DFT results

compound	space group	case	experiment	functional	remark	average volume per atom [Å3/atom]
Hf3In2	R-3m	at 1 GPa	-	DFT-PBEsol	-	20.9
C14 TiCr2	P63/mmc, No. 194	biaxially strained by -2% in the (0001) plane	unstrained TiCr2 (P63/mmc): volume 14.05 Å³/atom (diffraction)	DFT (r2SCAN)	-	13.0
Al4N2PAs	R3m, No. 160	biaxially strained by +3.6% in the (11-20) plane	-	DFT (r2SCAN)	-	16.2
C16H4Cl4As4	P-1, No. 2	-	-	rVV10	-	15.2
Ni2B	P63/mmc, No. 194	-	Ni2B (I4/mcm): volume 8.82 Å³/atom (diffraction)	DFT (LDA)	-	8.7
Mn3O	P6322	-	-	DFT (r2SCAN)	not the ground state; doubtful	13.7
BaZrN2	P4/nmm, No. 129	under uniaxial strain of +1.5% in the [001] direction	-	hybrid DFT (HSE06)	-	18.2
CsSn2Br5	I4/mcm, No. 140	under uniaxial strain of -1.5% in the [110] direction	unstrained CsSn2Br5 (I4/mcm): volume 34.36 Å³/atom (diffraction)	DFT-PBEsol	-	32.9